Q: What does EAM (force field) give for intermetallic Ag6Pd in R-3?
A: The V/N is 16.7 Å^3/atom.

Q: What does PET-MAD-S 1.6 (machine-learned potential) give for Ta3NbRu4 in I4/mmm (-1.6% uniaxial strain along [110])?
A: The V/N is 15.7 Å^3/atom.

Task: estimate the WC result for Sr2BiSbO4BrCl in Pm (at p = 4 GPa).
Answer: V/N 20.1 Å^3/atom

Q: What does r²SCAN give for intermetallic CaCuBi in P63/mmc?
A: The V/N is 24.9 Å^3/atom.

Task: estimate the r2SCAN+D3(BJ) result for N in P63/mmc (remark: doubtful: two programs disagree under rev-vdW-DF2).
Answer: V/N 20.1 Å^3/atom

Task: estimate the EAM (force field) result for Pt2Al in Pnma (+1.2% biaxial strain in the (010) plane) (remark: doubtful: it relaxed to a cell whose proportions differ from the given one's by over 8%).
Answer: V/N 15.1 Å^3/atom

Task: estimate the GGA-PBEsol result for SrCa2Sc4O9 (strontium calcium scandium oxide) in R32.
Answer: V/N 13.0 Å^3/atom

Q: What does r2SCAN+rVV10 give for FeNb2O6 in P42/mnm?
A: The V/N is 11.4 Å^3/atom.
In experiments on FeNb2O6 (Pbcn), the volume is 11.43 Å³/atom (diffraction).